{"compound": "Mg₄Zn₃CdTe₈", "space_group": "C2, no. 5", "method": "r²SCAN", "volume [Å³ per atom]": 31.9}
{"compound": "C5H7I2N5", "space_group": "Pnma", "method": "r²SCAN+D3(BJ)+SOC", "volume [Å³ per atom]": 13.3}
{"compound": "zinc-blende BeS", "space_group": "F-43m", "system": "-0.75% biaxial strain in the (111) plane", "method": "WC", "volume [Å³ per atom]": 14.1}
{"compound": "Pd₃In₇", "space_group": "Im3̄m, no. 229", "system": "ε_[001] = -1.2%, uniaxial", "method": "MACE-MPA-0 (machine-learned potential)", "volume [Å³ per atom]": 22.0}
{"compound": "Pt₂Cu₃Au₃", "space_group": "Pm, no. 6", "system": "Pm site ordering, fraction of unlike pairs = 43%", "method": "optB88-vdW", "volume [Å³ per atom]": 15.3}
{"compound": "ScNiO₃", "space_group": "R3c, no. 161", "method": "MACE-MPA-0 (machine-learned potential)", "volume [Å³ per atom]": 10.6}
{"compound": "Co₂FeSi", "space_group": "Fm3̄m, no. 225", "method": "PET-OMat-S (machine-learned potential)", "volume [Å³ per atom]": 11.1}
{"compound": "Au₃PO₄", "space_group": "P4̄3m, no. 215", "method": "PBEsol+D3(BJ)", "volume [Å³ per atom]": 14.3}
{"compound": "NiAsO₂", "space_group": "P1, no. 1", "system": "treated as non-magnetic", "method": "GGA-PBEsol", "volume [Å³ per atom]": 12.4}
{"compound": "LiVPO₅", "space_group": "C2/m, no. 12", "method": "GGA-PBEsol", "volume [Å³ per atom]": 13.3}
{"compound": "Cd3HgS2Te2", "space_group": "R3m", "method": "r²SCAN", "volume [Å³ per atom]": 30.2}
{"compound": "SrSc₂S₄", "space_group": "I422, no. 97", "method": "HSE06", "volume [Å³ per atom]": 26.4, "experiment": "SrSc2S4 (Pnma): volume 21.44 Å³/atom (diffraction)"}
{"compound": "Hf2ZrTiO8", "space_group": "C2/m", "method": "HSE06", "volume [Å³ per atom]": 11.9}
{"compound": "C₄H₁₂Br₄FeP", "space_group": "F4̄3m, no. 216", "system": "under biaxial strain of +1% in the (001) plane", "method": "SevenNet-l3i5+D3(BJ) (machine-learned potential)", "volume [Å³ per atom]": 14.7}
{"compound": "CaAuZn2Ge", "space_group": "I4mm", "method": "OFR2", "volume [Å³ per atom]": 18.9}
{"compound": "pyrochlore Y₂Mo₂O₇", "system": "ε_[001] = +1.6%, uniaxial", "method": "SevenNet-l3i5 (machine-learned potential)", "volume [Å³ per atom]": 12.9, "experiment": "unstrained Y2Mo2O7 (Fd-3m): volume 12.17 Å³/atom (diffraction)"}
{"compound": "Sr3Ru2O7", "space_group": "I4/mmm", "system": "+2% biaxial strain in the (110) plane", "method": "r²SCAN", "volume [Å³ per atom]": 13.4, "experiment": "unstrained Sr3Ru2O7 (I4/mmm): volume 12.96 Å³/atom (diffraction)"}
{"compound": "MnRhCoAl", "space_group": "F4̄3m, no. 216", "method": "r²SCAN", "volume [Å³ per atom]": 12.6}
{"compound": "SiO2", "space_group": "P6322", "system": "-1.6% uniaxial strain along [0001]", "method": "non-SCC DFTB (tight binding)", "volume [Å³ per atom]": 14.7, "experiment": "unstrained SiO2 (P3221): volume 12.54 Å³/atom (diffraction)"}
{"compound": "In₄SbSe₃", "space_group": "I4/mmm, no. 139", "system": "under biaxial strain of -0.5% in the (001) plane", "method": "PET-OMAD-S (machine-learned potential)", "volume [Å³ per atom]": 24.9}
{"compound": "AgAuNiSn", "space_group": "P3m1, no. 156", "system": "under 5 GPa pressure", "method": "LDA", "volume [Å³ per atom]": 16.0}
{"compound": "In₅AsSb₄", "space_group": "R3̄m, no. 166", "system": "under 6 GPa pressure", "method": "PET-MAD-S 1.6 (machine-learned potential)", "volume [Å³ per atom]": 24.7}
{"compound": "SrCu", "space_group": "R3̄m, no. 166", "system": "under biaxial strain of +0.75% in the (0001) plane", "method": "GGA-PBEsol", "volume [Å³ per atom]": 29.9}
{"compound": "Ba₃Mg₃CdAu₄", "space_group": "Cm, no. 8", "method": "r²SCAN", "volume [Å³ per atom]": 27.3}
{"compound": "Ta₂Au₃", "space_group": "I4/mmm, no. 139", "system": "ε_[100] = +1%, uniaxial", "method": "PET-OMAD-S (machine-learned potential)", "volume [Å³ per atom]": 17.0}
{"compound": "SrAuBi", "space_group": "P4/nmm, no. 129", "method": "PET-MAD-S 1.6 (machine-learned potential)", "volume [Å³ per atom]": 30.2, "experiment": "SrAuBi (P63/mmc): volume 28.80 Å³/atom (diffraction)"}
{"compound": "15R-ZnS", "system": "under biaxial strain of +3% in the (0001) plane", "method": "PET-MAD-S 1.6 (machine-learned potential)", "volume [Å³ per atom]": 20.4, "experiment": "unstrained ZnS (15-layer polytype, R3m): volume 19.85 Å³/atom (diffraction)"}
{"compound": "NbAu2", "space_group": "P6/mmm", "system": "-3% biaxial strain in the (11-20) plane", "method": "GGA-PBEsol", "volume [Å³ per atom]": 16.2, "experiment": "unstrained NbAu2 (P6/mmm): volume 16.89 Å³/atom (diffraction)"}
{"compound": "Cu₂ZnTiS₂Se₂", "space_group": "Fmm2, no. 42", "method": "CAM-B3LYP", "volume [Å³ per atom]": 21.0}
{"compound": "cubic CsSnCl₃", "space_group": "Pm3̄m, no. 221", "method": "GGA-PBEsol", "volume [Å³ per atom]": 33.3, "experiment": "volume 33.35 Å³/atom (diffraction)"}
{"compound": "LuFeGe2", "space_group": "Cmcm", "system": "-4.5% biaxial strain in the (001) plane", "method": "HSE06", "volume [Å³ per atom]": 16.7}
{"compound": "Sr₂OTe", "space_group": "P4/nmm, no. 129", "system": "under 6 GPa pressure", "method": "r²SCAN", "volume [Å³ per atom]": 24.7}